First-principles data

TaNbCo6 in P4/mmm, +1% uniaxial strain along [100] | PBEsol | density of states within about 0.2 eV of the Fermi energy 0.999 states/eV per atom | strain-induced change in total energy 1.000 meV per atom | σ (uniaxial, tension positive) 2.864 GPa
In2GaAlP4 in P3m1, trigonal, ordering with P3m1 symmetry, 30% of pairs unlike | GFN1-xTB (tight binding) | average volume per atom 24.0 Å3/atom
GeSi3 in R3m, rhombohedral | r²SCAN+rVV10 (remark: doubtful: it includes the strain energy of another functional's geometry) | heat of formation 0.01 eV atom⁻¹
wurtzite InP in P63mc | r2SCAN | average volume per atom 25.7 Å3/atom [experiment: InP (F-43m): volume 25.27 Å³/atom (diffraction)]